Computed values

rhombohedral BaTiO3 [R3m], +1.5% uniaxial strain along [0001] by GW (G₀W₀@PBE) → theoretical Eg^dir 4.232 eV; vs observed: unstrained BaTiO3 (tetragonal, P4mm): smallest direct gap 3.13 eV (single crystal, 298 K, from k^2 extrapolation, optical absorption edge)
Al2AsSb [P-4m2], -1% biaxial strain in the (001) plane by PBEsol → bulk elastic modulus 64 GPa
NbGa3 [No. 139] by PBEsol → in-plane ρλ product 52.55 10⁻¹⁶ Ω m², ρλ figure of merit for c-axis transport 36.13 10⁻¹⁶ Ω m²
ordered Mg0.5Hg0.5S [No. 115] by PBE0 → theoretical electronic band gap 2.85 eV
HfZn3 [No. 225] by PET-OMat-S (machine-learned potential) → bulk elastic modulus 95 GPa
fcc copper, +2.25% biaxial strain in (001), no Poisson relaxation by PBE → mean density of states in a window of roughly ±0.2 eV centred on EF 0.312 states/eV per atom, average Fermi velocity 10.80 10⁵ m/s, free-carrier plasma energy averaged over all directions 8.780 eV, in-plane Drude plasma frequency 8.791 eV, Drude plasma energy ħω_p along the c axis 8.759 eV, ⟨ρλ⟩ (orientational average) 6.979 10⁻¹⁶ Ω m²; vs observed: unstrained Cu (Fm-3m): plasma energy 8.4 eV (300 K, infrared Drude fit), plasma energy 8.7 eV (Drude fit with constant interband permittivity), plasma energy 8.76 eV (Drude fit to optical data)
B32 LiGa by optB86b-vdW → V/N 15.0 Å^3/atom; vs observed: volume 14.54 Å³/atom (diffraction)
ZrNbSi2 [No. 166] by PBEsol → ΔHf -0.52 eV/atom
zinc-blende boron phosphide [No. 216] by PET-OMAD-S (machine-learned potential) → isotropic aggregate VP 10.60 km s⁻¹, aggregate shear-wave velocity VS 6.676 km s⁻¹, Debye temperature ΘD from the average sound velocity 968.3 K; vs observed: Debye temperature 975 K (adamantine, single crystal)
HfNiSi [No. 216] by PBEsol → lowest optical-branch frequency at the BZ center (negative for an imaginary mode) 245.6 cm-1, optical birefringence (extraordinary minus ordinary) 0.000
RuIrCuAg [No. 99] by PET-OMat-S (machine-learned potential) → V/N 14.6 Å^3/atom
cristobalite-type boron arsenate, P = 10 GPa by PBEsol → V/N 9.9 Å^3/atom; vs observed: BAsO4 (I-4) at ambient pressure: volume 11.26 Å³/atom (diffraction)
TiAgCu2 [No. 119] by PBE → V/N 14.6 Å^3/atom
CaGaN [No. 129] by PBEsol → mean density of states in a window of roughly ±0.2 eV centred on EF 0.145 states/eV per atom, free-carrier plasma energy averaged over all directions 4.159 eV, in-plane Drude plasma frequency 4.859 eV, Drude plasma energy ħω_p along the c axis 2.160 eV, ⟨ρλ⟩ (orientational average) 24.74 10⁻¹⁶ Ω m², in-plane ρλ product 18.62 10⁻¹⁶ Ω m²
NaTl-type LiZn by PBE → V/N 14.7 Å^3/atom; vs observed: volume 15.14 Å³/atom (diffraction)
cubic scandium nitride, P = 1.5 GPa by PBEsol → V/N 11.1 Å^3/atom; vs observed: ScN (Fm-3m) at ambient pressure: volume 10.94 Å³/atom (diffraction)